Calculated properties

crystal & symmetry & system & functional & remark & phonon-limited resistivity at 300 K [μΩ cm] & measured \\
\hline
B2 CoGa & - & - & r²SCAN & - & 6.6 & - \\
TiRhAl2 & P3m1 & - & r²SCAN & doubtful & 114.7 & - \\
B2 RuAl & - & at a pressure of 10 GPa & GGA-PBEsol & - & 5.8 & RuAl (Pm-3m) at ambient pressure: resistivity 14.3 μΩ cm (polycrystal, 300 K, van der Pauw) \\
AgAl$_3$ & I4/mmm & - & GGA-PBEsol & - & 6.4 & - \\